DFT results

With MACE-MPA-0 (machine-learned potential), we obtain for RuBaN$_3$ (Cmcm) (remark: without LO-TO splitting) a highest-frequency Γ mode without LO–TO splitting of 1217 cm-1.
Calculations on MgMnRh2 (Fm-3m) with r2SCAN (remark: not the ground state) yield an average DOS within approximately ±0.2 eV of the Fermi level of 0.845 states/eV per atom, a Fermi velocity averaged over the Fermi surface of 3.416 10⁵ m/s, an electron spin polarization in an energy window around E$_F$ of 53.37 %, a Hill shear modulus of 68.75 GPa, a Young's modulus E in the Hill approximation of 178.7 GPa and a C11 of 204.6 GPa.
With LDA, we obtain for NbBiBa$_2$O$_6$ (C2/m) a ΔE$_f$ of -2.82 eV per atom.
With LDA, we obtain for a 2D sheet of ZrSe$_3$ (+1.2% biaxial strain in its plane) a CBM depth below vacuum of 5.23 eV.
With r2SCAN, we obtain for CrSi$_2$ (Fddd) (+1.12% shear strain between [010] and [100]) a median energy of optical transitions of 2.634 eV, a strain energy of 0.834 meV/atom and a shear stress σ$_s$ of 2.066 GPa.
With DD-RSH-CAM, we obtain for Al3BP3Sb (Amm2) a theoretical E$_g$ (direct) of 1.518 eV.
With r2SCANh, we obtain for C$_{10}$H$_8$N$_2$ (P2$_1$/c) (at 4.5 GPa) a theoretical E$_g$ (direct) of 3.717 eV.
Calculations on NiTlTe (C2/m) with PET-OMat-S (machine-learned potential) (remark: without LO-TO splitting) yield a highest-frequency Γ mode without LO–TO splitting of 245 cm-1.
With r2SCAN0, we obtain for UPtCu4 (F-43m) (remark: doubtful) a theoretical E$_g$ (direct) of 1.523 eV.
Calculations on InCo$_2$ (P6$_3$/mmc) with r2SCAN yield a ρ of 8.951 g/cc, a nearest-neighbor distance averaged over all atoms of 2.552 Å, a length of lattice vector a of 4.371 Å, a unit-cell parameter c of 5.218 Å and a mean first-shell distance ⟨R⟩ for the Co site of 2.766 Å.
Calculations on Mo2Co3Pt2Ni (I-4m2) with PBEsol yield a ΔE$_f$ of -0.11 eV per atom.
With r2SCAN, we obtain for TaNiF$_6$ (P4/mmm) (P4/mmm order with 67% unlike pairs) (remark: doubtful) an average volume per atom of 15.8 Å³/atom.
Calculations on Ru$_3$WCu$_2$Ti$_2$ (P4mm) (on the lattice of Ta2Ti2WRu3) with PBEsol yield a C44 of 74.17 GPa, a Poisson's ratio (Voigt–Reuss–Hill average) of 0.254, a longitudinal wave velocity of the polycrystalline aggregate of 4.337 km s⁻¹, a polycrystalline shear wave velocity of 2.492 km s⁻¹ and a Debye temperature (elastic) of 332.9 K.
With PET-OMAD-S (machine-learned potential), we obtain for Ta3MoN2 (P-3m1) (P-3m1 order with 25% unlike pairs) a bulk modulus of 273 GPa.
With WC, we obtain for In$_2$Ge (Fm$\bar{3}$m) a ΔE$_f$ of 0.10 eV per atom.
Calculations on 2H-GaP (+3% shear strain between [1-100] and [0001]) with HSE06 (remark: doubtful) yield an average electron effective mass of 0.29 m_0. As measured, unstrained GaP (F-43m) has an electron mass of 0.35 m_e (298 K).
With mBJ, we obtain for SnGe$_2$SiO$_8$ (Cmmm) (-1.6% uniaxial strain along [010]) an average electron effective mass of 0.32 m_0.
With r2SCAN, we obtain for SrBa$_3$Ge$_2$O$_6$ (P$\bar{3}$m1) (+1% biaxial strain in the (10-10) plane) a theoretical E$_g$ (direct) of 2.612 eV.
With PBEsol, we obtain for Sn$_5$In$_7$ (Pmm2) a ΔE$_f$ of 0.00 eV per atom.
Calculations on Pd$_2$ZrSb (P6$_3$/mmc) with r2SCAN+rVV10 yield an average volume per atom of 18.5 Å³/atom.
With vdW-DF-C09, we obtain for BiIrTi$_6$ (Pm$\bar{3}$) an average DOS within approximately ±0.2 eV of the Fermi level of 1.137 states/eV per atom.
Calculations on HfV$_3$SSe$_7$ (Cm) with HSE06 yield an average DOS within approximately ±0.4 eV of the Fermi level of 0.210 states/eV per atom, an electron spin polarization in an energy window around E$_F$ of 53.77 % and a largest local spin magnetic moment μ$_{spin}$ of 1.611 Bohr magnetons.
Calculations on GaB5N3As3 (Cm) with GFN1-xTB (tight binding) yield an average volume per atom of 12.3 Å³/atom.
Calculations on AlGa$_2$B$_2$N$_5$ (R3m) (at 3 GPa) with r2SCAN yield an orientationally averaged effective hole mass (harmonic average) of 0.711 m_0.
With vdW-DF2, we obtain for Al$_2$Ru (Cmcm) an average volume per atom of 14.7 Å³/atom.
With r2SCAN, we obtain for In$_2$Sc$_6$BN (P4/mmm) a ΔE$_f$ of -0.92 eV per atom.
With LDA (VWN), we obtain for Pd$_2$CoTi$_2$Si$_4$ (P$\bar{3}$m1) an average DOS within approximately ±0.2 eV of the Fermi level of 0.591 states/eV per atom.
Calculations on Au$_2$Ti (I4/mmm) (+0.75% biaxial strain in the (110) plane) with SOGGA yield an average volume per atom of 16.4 Å³/atom. In the lab, unstrained Au2Ti (I4/mmm) shows a volume of 16.74 Å³/atom (diffraction).
Calculations on V$_2$Mo$_2$STe$_7$ (P3m1) (+0.5% uniaxial strain along [0001]) with HSE06+D3(BJ) yield a magnetic moment per atom of 0.18 μB per atom.
With r2SCAN, we obtain for In$_2$Cu$_2$Au$_7$ (Immm) (+3% biaxial strain in the (001) plane, other dimensions held) an average DOS within approximately ±0.4 eV of the Fermi level of 0.312 states/eV per atom and a mean in-plane stress σ$_∥$ (positive = tensile) of 6.409 GPa.
With HSE06, we obtain for Sc$_6$Se$_5$ (C2/m) an average DOS within approximately ±0.4 eV of the Fermi level of 0.480 states/eV per atom.
With r2SCAN, we obtain for Sc$_3$GaN$_3$As (P3m1) a ρ of 4.110 g/cc, a nearest-neighbor distance averaged over all atoms of 2.123 Å, a length of lattice vector a of 3.582 Å, a unit-cell parameter c of 11.69 Å and a mean first-shell distance ⟨R⟩ for the Sc site of 2.131 Å.